Compound  Space group  Functional  Result  lab value
NbOBrF  C2  HSE06  calculated minimum vertical gap between the valence and conduction bands 1.62 eV  -
LuAgCd2Se4  P3m1, no. 156  HSE06  calculated minimum vertical gap between the valence and conduction bands 1.76 eV  -
FrLaO2  I-42d  HSE06  calculated minimum vertical gap between the valence and conduction bands 3.35 eV; density 5.96 g/cm^3; energy relative to the most stable decomposition products 37 meV atom⁻¹  -
K2Ni3Te4  Fmmm, no. 69  HSE06  calculated minimum vertical gap between the valence and conduction bands 1.27 eV  -
NaLiS  P4/nmm, no. 129  HSE06  calculated minimum vertical gap between the valence and conduction bands 4.21 eV  -
(H3O)PbI3  P63, no. 173  HSE06  calculated minimum vertical gap between the valence and conduction bands 4.04 eV  -
KHTe  R3m, no. 160  HSE06  calculated minimum vertical gap between the valence and conduction bands 3.47 eV  -
rock-salt cadmium monoxide  -  HSE06  calculated minimum vertical gap between the valence and conduction bands 2.27 eV; density 8.18 g/cm^3; energy relative to the most stable decomposition products -302 meV atom⁻¹  smallest direct gap = 2.28 eV, density = 8.238 g/cm³
Cu2CdO2  I41/amd, no. 141  HSE06  calculated minimum vertical gap between the valence and conduction bands 1.44 eV; density 6.81 g/cm^3; energy relative to the most stable decomposition products 85 meV atom⁻¹  -
NbMoO5Br  Cm, no. 8  HSE06  calculated minimum vertical gap between the valence and conduction bands 2.67 eV  -
Sc(SO4)Cl  Pnma, no. 62  HSE06  calculated minimum vertical gap between the valence and conduction bands 5.89 eV  -
chalcopyrite AgInS2  I-42d  HSE06  calculated minimum vertical gap between the valence and conduction bands 1.52 eV; density 4.80 g/cm^3; energy relative to the most stable decomposition products -63 meV atom⁻¹  band gap = 1.87 eV (chalcopyrite, 300 K), density = 4.97 g/cm³ (chalcopyrite)
GeC4  I41/a, no. 88  HSE06  calculated minimum vertical gap between the valence and conduction bands 3.94 eV  -
dipotassium tetrachlorozincate  Pnma, no. 62  HSE06  calculated minimum vertical gap between the valence and conduction bands 5.96 eV  -
Rb3TlF6  R-3, no. 148  HSE06  calculated minimum vertical gap between the valence and conduction bands 5.92 eV  -
Na2Sr2PbO5  C2/m, no. 12  HSE06  calculated minimum vertical gap between the valence and conduction bands 2.55 eV  -
BaIBr2  C2/m  HSE06  calculated minimum vertical gap between the valence and conduction bands 2.96 eV  -
stannous sulfide  Pmn21, no. 31  HSE06+D3  calculated minimum vertical gap between the valence and conduction bands 1.19 eV; density 5.07 g/cm^3  SnS (alpha-SnS, orthorhombic Pnma): smallest direct gap = 1.39 eV (single crystal, 27 K, spectroscopic ellipsometry); SnS (orthorhombic, Pnma): density = 5.08 g/cm³
Ge2TeI2  R-3m  HSE06  calculated minimum vertical gap between the valence and conduction bands 1.67 eV; calculated band gap with SOC 1.41 eV  -
GaSe  C2/m  r2SCAN+rVV10  calculated minimum vertical gap between the valence and conduction bands 2.12 eV  GaSe (phase not stated): smallest direct gap = 2.0 eV (single crystal, 298 K, E0 reflection peak at zone centre, same for both polarizations)
KTa3O5F6  P-62m, no. 189  HSE06  calculated minimum vertical gap between the valence and conduction bands 5.95 eV; calculated band gap with SOC 5.41 eV  -
Li2CdGeO4  I-42m, no. 121  HSE06  calculated minimum vertical gap between the valence and conduction bands 4.11 eV  -
Ac2MgTiO6  P21/m  HSE06  calculated minimum vertical gap between the valence and conduction bands 4.34 eV  -
mercury dibromide  Cmc21, no. 36  HSE06  calculated minimum vertical gap between the valence and conduction bands 3.24 eV  band gap = 3.5 eV (end member of Hg(BrxI1-x)2)
LiTa(BO3)2  R-3, no. 148  HSE06  calculated minimum vertical gap between the valence and conduction bands 5.85 eV; density 5.07 g/cm^3; energy relative to the most stable decomposition products 70 meV atom⁻¹  -
CsAgI2  Cmcm  HSE06  calculated minimum vertical gap between the valence and conduction bands 3.64 eV; calculated band gap with SOC 3.17 eV  -
BaLaF5  Cm  HSE06  calculated minimum vertical gap between the valence and conduction bands 9.06 eV  -
potassium germanium triiodide  Pnma, no. 62  HSE06  calculated minimum vertical gap between the valence and conduction bands 2.78 eV  -
rubidium germanium trichloride  P-3m1, no. 164  HSE06  calculated minimum vertical gap between the valence and conduction bands 4.94 eV  RbGeCl3 (P21/m): optical gap = 3.9 eV (powder, UV-visible absorption edge)
scandium sesquiselenide  R-3m, no. 166  HSE06  calculated minimum vertical gap between the valence and conduction bands 2.80 eV  Sc2Se3 (Fddd): band gap = 2.13 eV
RbMoO3F  P1, no. 1  HSE06  calculated minimum vertical gap between the valence and conduction bands 4.56 eV  -
TlBa2BiS4  Cmmm  HSE06  calculated minimum vertical gap between the valence and conduction bands 1.58 eV  -